Relaxed structures from a DFT study of Fe on Ga's site in GaSb (F-43m)

They can include metastable forms and reference structures, such as a clean host or a free molecule. Learned potentials proposed many of the starting structures, and made any amorphous part.

A periodic cell (FeGa26Sb27, net moment 5 μB), relaxed in HSE06:
54
Lattice="9.157 0 -9.157 0 9.157 -9.157 9.157 9.157 0" pbc="T T T"
Ga 12.191 12.198 -18.304
Sb 10.639 10.642 -16.834
Sb 13.723 13.723 -16.791
Sb 16.758 16.77 -16.757
Ga 12.199 9.195 -15.273
Ga 9.171 12.198 -15.28
Ga 15.258 12.211 -15.259
Ga 9.153 6.105 -15.245
Sb 10.691 7.642 -13.744
Sb 7.64 10.694 -13.731
Sb 13.733 10.687 -13.737
Sb 10.679 13.724 -13.746
Sb 16.788 13.725 -13.727
Sb 13.734 16.774 -13.736
Ga 9.148 3.048 -12.193
Ga 6.112 6.1 -12.202
Ga 12.211 6.12 -12.206
Ga 9.162 9.153 -12.21
Ga 15.269 9.197 -12.2
Ga 12.211 12.211 -12.212
Sb 10.688 4.579 -10.686
Sb 7.635 7.633 -10.679
Sb 13.745 7.643 -10.687
Sb 4.585 10.694 -10.675
Sb 10.684 10.688 -10.684
Sb 7.636 13.749 -10.678
Sb 13.744 13.725 -10.682
Sb 10.716 16.771 -10.71
Sb 16.823 10.655 -10.645
Ga 6.119 3.048 -9.161
Ga 3.067 6.104 -9.156
Ga 9.157 6.095 -9.156
Ga 6.105 9.154 -9.151
Ga 12.211 9.155 -9.159
Ga 9.159 12.212 -9.155
Fe 9.149 18.235 -9.163
Ga 15.248 6.102 -9.149
Sb 7.628 4.579 -7.624
Sb 4.571 7.642 -7.622
Sb 10.679 7.633 -7.634
Sb 7.63 10.688 -7.629
Sb 13.73 10.694 -7.635
Sb 10.681 13.747 -7.631
Ga 6.094 0.031 -6.091
Ga 3.052 3.068 -6.101
Ga 6.109 6.12 -6.1
Ga 12.203 6.098 -6.111
Ga 9.154 9.154 -6.102
Sb 4.582 4.593 -4.575
Sb 7.627 7.643 -4.565
Sb 10.676 10.694 -4.581
Ga 3.066 0.031 -3.062
Ga 9.168 6.103 -3.064
Ga 6.111 3.067 -3.047

A periodic cell (FeGa26Sb27, net moment 5 μB), relaxed in DD-RSH-CAM:
54
Lattice="9.157 0 -9.157 0 9.157 -9.157 9.157 9.157 0" pbc="T T T"
Ga 12.192 12.204 -18.295
Sb 10.652 10.659 -16.821
Sb 13.723 13.722 -16.789
Sb 16.729 16.742 -16.726
Ga 12.197 9.206 -15.274
Ga 9.179 12.204 -15.279
Ga 15.256 12.213 -15.258
Ga 9.149 6.103 -15.24
Sb 10.695 7.641 -13.747
Sb 7.642 10.696 -13.733
Sb 13.732 10.683 -13.738
Sb 10.681 13.723 -13.746
Sb 16.785 13.725 -13.728
Sb 13.734 16.766 -13.736
Ga 9.138 3.055 -12.195
Ga 6.113 6.102 -12.2
Ga 12.211 6.123 -12.205
Ga 9.163 9.154 -12.213
Ga 15.27 9.209 -12.199
Ga 12.213 12.213 -12.214
Sb 10.691 4.574 -10.688
Sb 7.636 7.633 -10.677
Sb 13.75 7.642 -10.691
Sb 4.583 10.696 -10.673
Sb 10.684 10.687 -10.684
Sb 16.809 10.675 -10.659
Sb 13.743 13.724 -10.685
Sb 7.636 13.751 -10.678
Sb 10.747 16.743 -10.739
Ga 6.117 3.055 -9.171
Ga 3.074 6.102 -9.161
Ga 9.157 6.091 -9.156
Ga 12.214 9.155 -9.161
Ga 9.159 12.215 -9.155
Fe 9.147 18.211 -9.165
Ga 15.243 6.1 -9.145
Ga 6.101 9.154 -9.15
Sb 7.625 4.574 -7.622
Sb 4.568 7.641 -7.617
Sb 10.677 7.633 -7.636
Sb 7.629 10.687 -7.628
Sb 13.732 10.697 -7.637
Sb 10.682 13.748 -7.63
Ga 6.087 0.033 -6.084
Ga 3.051 3.069 -6.102
Ga 6.11 6.123 -6.101
Ga 12.201 6.099 -6.113
Ga 9.153 9.155 -6.099
Sb 4.582 4.591 -4.575
Sb 7.623 7.643 -4.56
Sb 10.674 10.696 -4.579
Ga 3.072 0.034 -3.069
Ga 9.172 6.102 -3.069
Ga 6.112 3.069 -3.046
